DFT results

Ca₂EuI₆ in C2/m; r2SCAN+rVV10; atomic volume: 41.6 Å3/atom
Sr₂YZrAs₄ in P2/m; r2SCAN+rVV10; atomic volume: 26.1 Å3/atom
hexagonal dysprosium(III) oxide; r2SCAN; atomic volume: 13.4 Å3/atom; vs experimental value: Dy2O3 (Ia-3): volume = 15.01 Å³/atom (diffraction)
ZnMnP₂O₇ in P1̄; r2SCAN+U; atomic volume: 11.6 Å3/atom
CaAg2BiSb in P4/nmm; r2SCAN+rVV10; atomic volume: 25.9 Å3/atom
BaSr₂Ga in P4/mmm; r2SCAN; atomic volume: 43.7 Å3/atom
Rb4KPu3O12 in I4/m; r2SCAN+U; atomic volume: 16.8 Å3/atom
Rb₂KPuCl₆ in P2₁/c; r2SCAN+rVV10; atomic volume: 32.7 Å3/atom
Cs₆CdCl₈ in Fm3̄m; r2SCAN+rVV10; atomic volume: 41.6 Å3/atom
NaCuZnF₆ in P3̄1c; r2SCAN; atomic volume: 12.4 Å3/atom
VCrC in Fdd2; r2SCAN; atomic volume: 10.4 Å3/atom
Cs₂DyLuS₄ in P3̄m1; r2SCAN+rVV10; atomic volume: 27.9 Å3/atom
La₄CoGa₂ in P2₁/m; r2SCAN; atomic volume: 27.6 Å3/atom
MgZrPt₂ in Fm3̄m; r2SCAN; atomic volume: 17.3 Å3/atom
YFe₂GaC in Cmcm; r2SCAN; atomic volume: 14.3 Å3/atom
La₂AuIn in Fm3̄m; r2SCAN; atomic volume: 29.3 Å3/atom
Y₅Pd₂In₄ in Pbam; r2SCAN; atomic volume: 24.4 Å3/atom
PdSeI₂ in P1̄; r2SCAN+rVV10; atomic volume: 30.1 Å3/atom
BaAl₂SnS₆ in C2/c; r2SCAN+rVV10; atomic volume: 23.6 Å3/atom
ZrTaNi₆ in P6̄m2; r2SCAN; atomic volume: 12.4 Å3/atom
WCo₅Al₄ in P4/mmm; r2SCAN; atomic volume: 11.8 Å3/atom
CsNpS3 in Pm-3m; r2SCAN+rVV10; atomic volume: 28.3 Å3/atom
CaHfO3 in P4mm; r2SCAN; atomic volume: 13.8 Å3/atom
Ce₅Rh₄ in Pnma; r2SCAN; atomic volume: 23.1 Å3/atom; vs experimental value: volume = 23.33 Å³/atom (diffraction)
SrNiAl₂ in Cmcm; r2SCAN; atomic volume: 20.9 Å3/atom
Ni₅Cu₃ in R3̄m; r2SCAN; atomic volume: 10.8 Å3/atom
Y2Ir9B6 in P6/mmm; r2SCAN; atomic volume: 13.8 Å3/atom
Bi6VO8(PO4)2 in C2; r2SCAN+U; atomic volume: 13.6 Å3/atom
IrZn₂ in I4/mmm; r2SCAN; atomic volume: 13.6 Å3/atom
Ca₃Pd₄P₄ in Immm; r2SCAN; atomic volume: 18.3 Å3/atom
Cs₂OsO₅ in Fmm2; r2SCAN+rVV10; atomic volume: 23.0 Å3/atom
Zr₁₀RhSnSb₄ in I422; r2SCAN; atomic volume: 21.8 Å3/atom